{"compound": "Ba2CoO6P", "space_group": "Fm-3m, #225", "system": "spins alternating (001) planes", "method": "HSE06", "remark": "doubtful: the result may have an error that comes from the set-up or the analysis", "maximum local spin moment [μB]": 2.967}
{"compound": "Al4Se8Sn", "space_group": "R3m, #160", "method": "r2SCAN-L", "remark": "doubtful: it includes the strain energy of another functional's geometry", "E_form [eV per atom]": -0.8}
{"compound": "ordered Zn0.4Hg0.6Te", "space_group": "I-4m2, #119", "system": "on the lattice of Cd2Hg3Te5", "method": "PET-OMat-S+D3(BJ) (machine-learned potential)", "bulk modulus K [GPa]": 26}
{"compound": "As2BaMnO2PbZn2", "space_group": "I4mm, #107", "method": "r2SCAN", "DOS near E_F (about ±0.2 eV) [states/eV per atom]": 0.068, "electron spin polarization in an energy window around E_F [%]": 28.89, "maximum local spin moment [μB]": 4.365}
{"compound": "C6H4ClNO", "space_group": "P2_1, #4", "system": "-2% biaxial strain in the (100) plane", "method": "r2SCAN+D4", "mean atomic volume [A^3/atom]": 11}
{"compound": "Bi2O6Te", "space_group": "Cmce, #64", "system": "at 9 GPa", "method": "r2SCAN+rVV10", "calculated direct band gap [eV]": 2.269}
{"compound": "CdInSb", "space_group": "R3m, #160", "method": "HSE06", "DOS near E_F (about ±0.2 eV) [states/eV per atom]": 0.381}
{"compound": "CMo2N3Nb2", "space_group": "P3m1, #156", "method": "optB88-vdW", "mean atomic volume [A^3/atom]": 11}
{"compound": "Cu4In2Sn", "space_group": "R-3m, #166", "system": "at 12 GPa", "method": "r2SCAN", "remark": "doubtful: two programs disagree under PBEsol", "length of lattice vector c [Å]": 41.61}
{"compound": "LiNbRhTl", "space_group": "F-43m, #216", "method": "r2SCAN", "E_form [eV per atom]": -0.2}
{"compound": "MgPbZnSe3", "space_group": "P63mc", "system": "at 6 GPa", "method": "r2SCAN", "calculated energy band gap [eV]": 1.1}
{"compound": "Bi3SeTe5Tl3", "space_group": "Cm, #8", "method": "BLYP", "remark": "doubtful: it includes the strain energy of another functional's geometry", "E_form [eV per atom]": -0.3}
{"compound": "Co6Fe2NiY3", "space_group": "R-3m, #166", "method": "r2SCAN", "E_form [eV per atom]": -0.1}
{"compound": "ST12 Ge", "system": "+3% biaxial strain in the (100) plane", "method": "PET-OMat-S (machine-learned potential)", "mean atomic volume [A^3/atom]": 23, "experiment": "unstrained Ge (P43212): volume 20.45 Å³/atom (diffraction)"}
{"compound": "CdMgS4SnZn", "space_group": "I-4, #82", "method": "HSE06", "calculated energy band gap [eV]": 1.7}
{"compound": "Hf2Ni12Si7", "space_group": "P-3, #147", "method": "HSE06", "remark": "doubtful: it includes the strain energy of another functional's geometry", "E_form [eV per atom]": -0.7}
{"compound": "C5Si3TaTi", "space_group": "Cm, #8", "method": "PET-OMAD-S (machine-learned potential)", "mean atomic volume [A^3/atom]": 12}
{"compound": "ordered FePt2Se0.5S1.5", "space_group": "Cm, #8", "method": "PBEsol", "DOS near E_F (about ±0.2 eV) [states/eV per atom]": 0.589}
{"compound": "WMoN2", "space_group": "P-6m2", "method": "TM", "DOS near E_F (about ±0.2 eV) [states/eV per atom]": 0.536, "mean carrier speed at the Fermi energy [10⁵ m/s]": 6.179}
{"compound": "eriochalcite (Cl2CuH4O2)", "system": "at 5 GPa", "method": "rev-vdW-DF2", "electron effective mass m* [m₀]": 1.51}
{"compound": "Ru2IrCo3Ni2", "space_group": "Pmmm", "system": "+1.5% biaxial strain in the (001) plane, other dimensions held", "method": "LDA", "calculated energy band gap [eV]": 0.0}
{"compound": "Ag8TaZr", "space_group": "Cmmm, #65", "method": "WC", "DOS near E_F (about ±0.2 eV) [states/eV per atom]": 0.627}
{"compound": "CaHfO5Si", "space_group": "C2/c, #15", "method": "HSE06", "remark": "doubtful", "hole eff. mass (directional harmonic avg.) [m₀]": 1.343}
{"compound": "SSe9Sn3Zr2", "space_group": "P3m1, #156", "method": "PET-OMat-S+D3(BJ) (machine-learned potential)", "polycrystalline shear modulus in the Voigt-Reuss-Hill approximation [GPa]": 22.02, "Hill Young's modulus E_H [GPa]": 55.35, "elastic stiffness coefficient c11 [GPa]": 109.0, "elastic stiffness coefficient c12 [GPa]": 32.49, "elastic stiffness coefficient c13 [GPa]": 12.64, "elastic stiffness coefficient c33 [GPa]": 45.69}
{"compound": "As4BePbSn2", "space_group": "I-4, #82", "method": "PET-MAD-S 1.6 (machine-learned potential)", "remark": "without LO-TO splitting", "top zone-centre optical mode [cm-1]": 433}
{"compound": "AlPSiS", "space_group": "P3m1", "method": "LDA", "hole eff. mass (directional harmonic avg.) [m₀]": 0.439, "polycrystalline shear modulus in the Voigt-Reuss-Hill approximation [GPa]": 22.82, "Hill Young's modulus E_H [GPa]": 56.85, "elastic stiffness coefficient c11 [GPa]": 141.8, "elastic stiffness coefficient c12 [GPa]": 30.33}
{"compound": "PTa", "space_group": "I4_1md, #109", "system": "+2% uniaxial strain along [001]", "method": "LDA", "mean atomic volume [A^3/atom]": 15}
{"compound": "ordered HgSn0.5Si0.5P2", "space_group": "I-4, #82", "method": "r2SCAN", "calculated direct band gap [eV]": 0.797}
{"compound": "ordered Ba0.25Ca0.75Te", "space_group": "Cmmm, #65", "method": "PBEsol", "E_form [eV per atom]": -1.7}
{"compound": "AgClNa2", "space_group": "Cmcm, #63", "method": "HSE06", "calculated energy band gap [eV]": 0.0}
{"compound": "CTe2", "space_group": "Ibam, #72", "system": "started as Ibam", "method": "MS-PBEl", "calculated direct band gap [eV]": 0.317}
{"compound": "Cl6Cs2CuNi", "space_group": "P-3m1, #164", "method": "r2SCAN", "mean atomic volume [A^3/atom]": 27}